Calculated properties

[DFT-PBEsol] Ca4Al2N, film with its surfaces parallel to the (110) planes, roughly 8 angstroms thick, using the ordered phase's crystallographic axes, outermost calcium atoms replaced by strontium: vacuum work function = 2.5 eV
[rVV10] Bi3InSb2Te9 (Cm, No. 8), free-standing 2D crystal, N = 2 layers (remark: doubtful): CBM depth below vacuum = 4.9 eV
[hybrid DFT (HSE06)] BaYB12 (Fm-3m), neutral Y vacancy, 56-atom cell, from the pure elements (remark: doubtful: it includes the strain energy of another functional's geometry): formation enthalpy = 3.8 eV
[DFT-PBEsol] NaAu3TiTe4 (P-43m, No. 215), arsenic-for-tellurium substitution, 1/16 substitution: substitution energy E_sub = 0.6 eV
[HISS] Pt9Sn2Bi (P4/mmm, No. 123): electronic DOS in a window of about ±0.4 eV centered on the Fermi energy = 0.286 states/eV per atom
[PBEsol+DMFT] rock-salt ScS (Fm-3m), Ni substituting for Sc, 1 in 16: largest long-lived d-shell local moment in the paramagnetic state = 0.022 Bohr magnetons, largest instantaneous d-shell moment m_inst = 0.930 Bohr magnetons
[DFT (r2SCAN)] In7P2Sb5 (Cm, No. 8), neutral phosphorus vacancy (site 1 of 2), 42-atom supercell: average outward displacement of the defect's nearest neighbors = -0.065 Å, maximum displacement of a host atom from its unrelaxed position = 0.766 Å
[GW (G₀W₀@r²SCAN)] wolframite-type ScTaO4 (P2/c, No. 13): calculated largest gap near E_F = 6.032 eV, calculated occupied-unoccupied gap = 6.032 eV
[SevenNet-l3i5 (machine-learned potential)] Co4In3Sn4Pb (Amm2): formation enthalpy = 0.0 eV per atom
[DFT (r2SCAN)] In2GaP2As (Cm, No. 8), silicon-for-phosphorus substitution (site 2 of 4), 1/12 substitution: lattice parameter a = 18.02 Å, lattice constant b = 4.102 Å, cell parameter along the c axis = 8.259 Å, ⟨d_NN⟩ (dopant site, 4-fold coordination) = 2.535 Å, per-atom volume change ΔV/V_0 = 0.369 %
[HSE06+D3(BJ)] Ta2W2MoS10 (Cm, No. 8), free-standing 2D crystal, N = 2 layers (remark: doubtful): calculated band gap = 0.2 eV
[DFT (r2SCAN)] Pd3Se2 (R32, No. 155), neutral selenium vacancy, 45-site supercell, μ_Pd at the Pd-rich limit: formation enthalpy = 2.0 eV
[DFT-PBEsol] ZrNb2WN4 (P3m1, No. 156), hafnium-for-niobium substitution (site 1 of 2), 1/8 substitution: electronic DOS in a window of about ±0.4 eV centered on the Fermi energy = 0.313 states/eV per atom
[EV93] Cs2Cd2OSe2 (C2/m), (010) surface, 6.5 Å film: CBM depth below vacuum = 2.3 eV
[r²SCAN+SOC] BaPtIrGe2 (I-4m2), neutral Ba vacancy, 25-atom cell: electronic DOS in a window of about ±0.4 eV centered on the Fermi energy = 0.304 states/eV per atom
[hybrid DFT (HSE06)] MnFe5Ni4(110) surface (P4mm, No. 99), film thickness 5.2 Å: largest local spin magnetic moment μ_spin = 4.258 Bohr magnetons
[rMS-RPBEl] MgCdHg2Te4(11-20) surface (R3m, No. 160), film thickness 11.5 Å: CBM depth below vacuum = 4.0 eV
[DFT (r2SCAN)] Mg2SSe (Pmmn): formation enthalpy = -1.6 eV per atom
[hybrid DFT (HSE06)] hexagonal La2O3 (P-3m1), (10-11) surface, 8.9 Å film: calculated lowest direct bandgap = 2.128 eV; vs expt.: La2O3 (C-form, Ia-3): optical gap = 5.6 eV (film, onset of strong absorption, UV absorption edge)
[mBJ] Sc5InN6 (P2/m), Sn substituting for Sc (site 3 of 3), 1 in 10: calculated largest gap near E_F = 1.812 eV, calculated occupied-unoccupied gap = 0.000 eV
[DFT (r2SCAN)] rock-salt TaC (Fm-3m), Ru substituting for Ta, 1 in 16: lattice parameter a = 4.455 Å, ⟨d_NN⟩ (dopant site, 6-fold coordination) = 2.234 Å, per-atom volume change ΔV/V_0 = -0.457 %
[PBEsol+D3] MgCu2SiSSe3(010) surface (Cm, No. 8), film thickness 4.0 Å: IP = 5.5 eV
[hybrid DFT (HSE06)] CaCdV2O7 (C2, No. 5): isotropic shear modulus μ (Hill approximation) = 31.37 GPa, Young's modulus E in the Hill approximation = 83.85 GPa, mixing energy relative to Ca2V2O7 and Cd2V2O7 in the C2/m structure = 1.806 meV atom⁻¹, ν_H = 0.336, longitudinal acoustic velocity (polycrystalline average) = 5.769 km/s, transverse sound velocity v_t of the polycrystalline aggregate = 2.865 km/s
[DFT-PBEsol] tetragonal In2S3, gallium-for-indium substitution (site 1 of 3), 1/16 substitution: calculated largest gap near E_F = 0.915 eV, calculated occupied-unoccupied gap = 0.915 eV; vs expt.: undoped In2S3 (beta, tetragonal, I41/amd): band gap = 2.0 eV (single crystal, optical absorption)
[DFT-PBEsol] LaZn5Ga2 (Immm, No. 71), germanium-for-gallium substitution, 1/8 substitution: substitution energy E_sub = 0.1 eV
[r²SCAN+rVV10] BaSc2Te4 (Cmcm, No. 63), cadmium-for-scandium substitution, 1/8 substitution: substitution energy E_sub = 3.3 eV
[BEEF-vdW] TiSi3TaC5 (P3m1, No. 156), zirconium-for-tantalum substitution, 1/4 substitution: electronic DOS in a window of about ±0.4 eV centered on the Fermi energy = 0.204 states/eV per atom
[hybrid DFT (HSE06)] SrMg5Y4 (P4/mmm), Hf substituting for Y (next to 8 Mg and 6 Y), 1 in 16: electronic DOS in a window of about ±0.4 eV centered on the Fermi energy = 0.774 states/eV per atom
[HISS] MgLa3Al2 (P-3m1), neutral La vacancy (next to 4 Al and 4 Mg), 48-atom cell: electronic DOS in a window of about ±0.4 eV centered on the Fermi energy = 0.552 states/eV per atom
[PET-OMat-S (machine-learned potential)] La4RuIr (Cmmm, No. 65): formation enthalpy = -0.4 eV per atom
[SevenNet-l3i5 (machine-learned potential)] vacancy-ordered double perovskite K2TiCl6, neutral interstitial copper atom, vs. pure elements, 36 atoms/cell: formation enthalpy = 0.9 eV
[MACE-MPA-0 (machine-learned potential)] BiNbO4 (I4_1/a, No. 88) (remark: without LO-TO splitting): ω_max(Γ) = 722 cm-1; vs expt.: BiNbO4 (Pnna): highest zone-centre phonon = 894 cm⁻¹ (powder, Raman scattering at room temperature)